First-principles data

double perovskite barium zinc tungstate (on the r2SCAN structure) was studied in G0W0@HSE06, where its computed band gap equals 5.12 eV.

Within HSE06 with spin-orbit coupling, barium yttrium indium selenide (Ba₂YInSe₅) in Cmc2₁ (on the r2SCAN+rVV10 structure) is found to have a computed band gap of 1.92 eV. When it is measured, the band gap is 2.31 eV (powder, diffuse reflectance).

Within CAM-B3LYP, B₃Ba₆S₁₂Sb in P2₁/c (on the r2SCAN+rVV10 structure) is found to have a computed band gap of 6.19 eV.

Within QSGW, niobium pentaiodide (NbI₅) in P-1 (on the r2SCAN+rVV10 structure) is found to have a computed band gap of 1.66 eV. Measurements on NbI5 (phase not stated) find a band gap of 1.0 eV.